DFT results

PBEsol predicts that Hf2RuN3 (I4/mmm) has a formation energy from the elements of -1.2 eV per atom. LDA predicts that BaSrNF (R3m) has a formation energy from the elements of -2.0 eV per atom. TM gives Zr6CO5 (P4/mmm) a formation energy from the elements of -2.3 eV per atom. r2SCAN predicts that MgCd2SSe2 (P3m1) has a me* of 0.22 m0. PBEsol gives CaMg3H4P4 (P2) a softest optical mode frequency at q = 0 (negative if unstable) of 91.59 cm^-1, a mean clamped-ion dielectric constant of 6.695 and an orientationally averaged refractive index in the long-wavelength limit of 2.587. r2SCAN predicts that NbRh (P4/mmm) (under biaxial strain of -0.8% in the (100) plane) (remark: without LO-TO splitting) has a maximum zone-center phonon frequency (no LO-TO splitting) of 224 cm^-1. PET-OMat-S (machine-learned potential) gives LaCoNiP2 (I-4m2) (under biaxial strain of +1% in the (001) plane) an atomic volume of 16 Å³ per atom. PET-OMAD-S+D3(BJ) (machine-learned potential) predicts that β-V2O5 (P2_1/m) (under biaxial strain of +1.2% in the (001) plane) has an atomic volume of 11 Å³ per atom. Measurements on unstrained V2O5 (Pmmn) find a volume of 12.65 Å³/atom (diffraction). r2SCAN predicts that Hg3CdSe2Te2 (R3m) has a mass density of 7.237 g cm⁻³, a ⟨dNN⟩ of 2.719 Å, an a-axis lattice constant of 4.508 Å, a unit-cell parameter c of 44.10 Å and a mean distance between the cadmium site and the 4 closest atoms of 2.744 Å. LDA gives TiGe (P6_3/mmc) a formation energy from the elements of -0.6 eV per atom. Stillinger-Weber (force field) gives wurtzite ZnSe an atomic volume of 23 Å³ per atom. In the lab, it shows a volume of 22.39 Å³/atom (diffraction). PBEsol predicts that Ge4S7Te (R3m) has a bulk modulus B of 49 GPa. TM gives NbPd2 (Immm) (at a pressure of 2 GPa) an atomic volume of 15 Å³ per atom. PET-OMAD-S (machine-learned potential) predicts that Ru3Mo3Al2 (R32) has a bulk modulus B of 233 GPa. r2SCAN predicts that WB2 (Cmmm) has an a-axis lattice constant of 3.001 Å, a lattice parameter b of 5.203 Å, a unit-cell parameter c of 3.361 Å, a mass density of 13.00 g cm⁻³, a ⟨dNN⟩ of 1.959 Å and an average nearest-neighbor distance around W (CN = 12) of 2.414 Å. Measurements on WB2 (hexagonal) find a density of 12.75 g/cm³. OFR2 gives Sc2BiO2 (I4/mmm) a N(E) within ~0.4 eV of EF of 0.123 states/eV per atom.